Simulation summary

At the PBE level, tetragonal KLi2NaSe2 in P4mm, #99 shows a cell length a of 4.376 Å and a unit-cell parameter c of 7.195 Å. At the PBEsol level, a neutral vacant Sc site (site 3 of 3) in monoclinic AlGaN5Sc3 in Cm, #8 (30-atom supercell, elemental reference states) (remark: doubtful) shows a formation energy of 9.14 eV. According to r2SCAN+D3(BJ), a two-dimensional structure of monoclinic GaIn5Se6 in Cm, #8 (2 monolayers) has an average nearest-neighbor distance of 2.594 Å, a thickness between the outermost atoms of 13.82 Å and an average interlayer spacing of 8.404 Å. Experimentally, Co (cubic close-packed (fcc), nanocrystalline, Fm-3m) has an ordered moment of 1.8 μB (film, 21.6 nm, for Co, 300 K, SQUID magnetometry). At the PBE level, Co in Fm-3m shows a DOS(EF) of 1.210 states/eV per atom, a ⟨vF⟩ of 3.773 10⁵ m/s, a spin polarisation near the Fermi level of -74.55 % and a maximum local spin moment of 1.758 Bohr magnetons. According to WC, the orthorhombic In2PtSr (001) surface in Cmcm, #63 (3.9-Å-thick slab) (remark: doubtful: it includes the strain energy of another functional's geometry) has a specific surface energy of 1.11 J/m². According to LDA, the monoclinic Ge2In2O7 (110) surface (15.7-Å-thick slab) (remark: doubtful: it includes the strain energy of another functional's geometry) has a specific surface energy of 1.20 J/m². According to rSCAN, the (11-20) surface of wurtzite HgS in P63mc (6.2 Å film) (remark: doubtful: it includes the strain energy of another functional's geometry) has a specific surface energy of 0.15 J/m². At the SevenNet-l3i5 (machine-learned potential) level, rhombohedral BiCuO3 in R-3c, #167 shows a cell volume per atom of 13.9 Å3/atom. According to PBEsol, the orthorhombic Ga4Pt (110) surface in Ccce, #68 (10.1-Å-thick slab) has an electronic density of states near the Fermi level (within about 0.2 eV) of 0.346 states/eV per atom. At the PBE+D3(BJ) level, a two-dimensional structure of monoclinic SSeSn in P2/m, #10 (thickness 1 layer) shows an average nearest-neighbor distance of 2.635 Å, a thickness between the outermost atoms of 3.266 Å, a cell length a of 3.747 Å and a lattice parameter b of 6.473 Å. At the r2SCANh level, delafossite CuInO2 in R-3m shows a computed Eg (direct) of 2.182 eV. According to AM05, rhombohedral AlGaIn2O6 in R3, #146 has a conduction-band effective mass of 0.21 mₑ.